First-principles data

We ran SOGGA11 on orthorhombic RbNbSe3 [Cmc21] (remark: doubtful: it relaxed to a cell whose proportions differ from the given one's by over 8%) and found that its cell volume per atom is 37.8 Å³/atom. We ran hybrid DFT (HSE06) on Sc3Li2Zn [P4/mmm] (remark: without LO-TO splitting) and found that its maximum zone-center phonon frequency (no LO-TO splitting) is 373 cm^-1. When delafossite AgInO2 [R-3m] (-2.4% uniaxial strain along [1-100]) is calculated with DFT (r2SCAN), the computed bandgap energy is 0.67 eV. Experimentally, AgInO2 (R-3m) has an optical gap of 2.1 eV (from a Tauc plot, at an unstated temperature, by diffuse reflectance, on a powder). We ran DFT (r2SCAN) on rhombohedral Lu6NbO12 [R-3] and found that its cell volume per atom is 12.7 Å³/atom. When monoclinic Sb3Al2AsN2P2 [Cm] is calculated with vdW-DF-cx, the ΔH_f is -0.04 eV/atom. We ran DFT (r2SCAN) on rhombohedral Cd2Hg2ZnSe5 [R3m] (+2.4% (10-10) biaxial strain) and found that its lowest optical phonon frequency at Γ (imaginary shown as negative) is 18.93 cm^-1. We ran PBEsol+SOC on tetragonal PdFeOTe [P4/nmm] (uniaxial [110] strain of -0.5%) and found that its total magnetic moment per atom is 0.76 μB per atom. We ran LAK on tetragonal ScB2C2 [I4/mcm] and found that its cell volume per atom is 9.3 Å³/atom. When Al2SeS [Pmn21] is calculated with PET-MAD-S 1.6 (machine-learned potential), the ΔH_f is -0.86 eV/atom. We ran DFT (r2SCAN) on tetragonal RuPt2Ag [P4/mmm] and found that its ΔH_f is 0.01 eV/atom. When rhombohedral Pd2NiSn4 [R-3m] is calculated with MACE-MPA-0 (machine-learned potential), the ΔH_f is -0.35 eV/atom. When InGa2N2As [P3m1] is calculated with DFT-LDA, the cell volume per atom is 15.7 Å³/atom.